Simulation summary

ordered Mg₀.₅Zn₀.₅O (#123), +0.5% uniaxial deformation along [110] | SCAN+rVV10 | calculated VBM–CBM gap: 2.2 eV [measured: Mg0.5Zn0.5O (alloy, P63mc): band gap 4.5 eV (film)]
Al2 Co3 W1 (#123), ε_biax = +0.75% in the (001) plane | DFT-r2SCAN (remark: without LO-TO splitting) | highest Γ-point phonon frequency: 404 cm-1
Ge2 Si1 (#141) | DFT-r2SCAN | calculated smallest valence-to-conduction band gap at the same k-point: 0.720 eV
fcc Ag | DFT-HSE06 | calculated VBM–CBM gap: 0.0 eV [measured: band gap 0 eV (a metal, no gap)]
Cu1 S2 Y1 (#10) | DFT-PBEsol (remark: without LO-TO splitting) | highest Γ-point phonon frequency: 337 cm-1
Al2 Ga2 S1 Se4 Te1 (#6) | r²SCAN+D3(BJ) | E_f: -0.8 eV atom⁻¹
Br1 I1 Pb1 (#166), ε_biax = -1% in the (0001) plane | rVV10 | calculated smallest valence-to-conduction band gap at the same k-point: 1.844 eV
Hf1 Mg1 Pt1 Ru1 (#216) | DFT-r2SCAN | atomic volume: 16 Å3/atom
As2 Ga1 In5 P4 (#5) | DFT (LDA) | me*: 0.03 mₑ
RhCu5 (Cmmm) | DFT-r2SCAN | E_f: 0.0 eV atom⁻¹
CsAg2CeCl6 (R3), on the lattice of CsNa2CeCl6 | DFT-PBEsol (remark: without LO-TO splitting) | highest Γ-point phonon frequency: 243 cm-1
ScYAlN3 (P-3m1) | DFT-r2SCAN | me*: 0.32 mₑ
MgSc2Pd3 (P4/mmm), +2.4% uniaxial strain along [110] | DFT-r2SCAN (remark: without LO-TO splitting) | highest Γ-point phonon frequency: 283 cm-1
Al2 Cu1 Ni1 (#123) | DFT-HSE06 | calculated VBM–CBM gap: 0.0 eV
B2 Ga1 O3 S3 Sr1 (#1) | DFT-PBEsol | E_f: -1.5 eV atom⁻¹
rhombohedral BaTiO₃, +1.5% uniaxial deformation along [112̄0] | rigid-ion Morse (force field) (remark: doubtful) | atomic volume: 13 Å3/atom [measured: unstrained BaTiO3 (R3m): volume 12.84 Å³/atom (diffraction)]
Al6 As1 P5 (#115) | DFT-PBEsol | C13: 64.23 GPa | C33: 124.0 GPa | C44: 57.87 GPa | Hill-averaged Poisson ratio: 0.275 | empirically estimated Vickers hardness: 6.735 GPa | longitudinal sound speed in the polycrystalline material: 7.437 km s⁻¹
Ta2P3 (P-6m2) | DFT-r2SCAN | E_f: -0.7 eV atom⁻¹
V4FeMo3 (Fmmm) | HISS (remark: without LO-TO splitting) | highest Γ-point phonon frequency: 334 cm-1
ZrTiO4 (C2), -1.5% biaxial strain in the (001) plane | DFT-r2SCAN | E_strain: 3.863 meV per atom | mean in-plane stress (negative in compression): -3.172 GPa
Al1 Ga2 N1 Sb2 (#44) | mBEEF | atomic volume: 21 Å3/atom
B1 In1 Ta3 (#221) | DFT-PBEsol | incompressibility: 189 GPa
Mg2Hg2Se3Te (P3m1), -1% biaxial strain in the (0001) plane | HSEsol | atomic volume: 28 Å3/atom
Br1 Na1 O6 Ra2 (#225), ε_biax = -1.5% in the (001) plane | N12-SX | calculated smallest valence-to-conduction band gap at the same k-point: 2.887 eV | E_strain: 3.378 meV per atom | mean in-plane stress (negative in compression): -2.261 GPa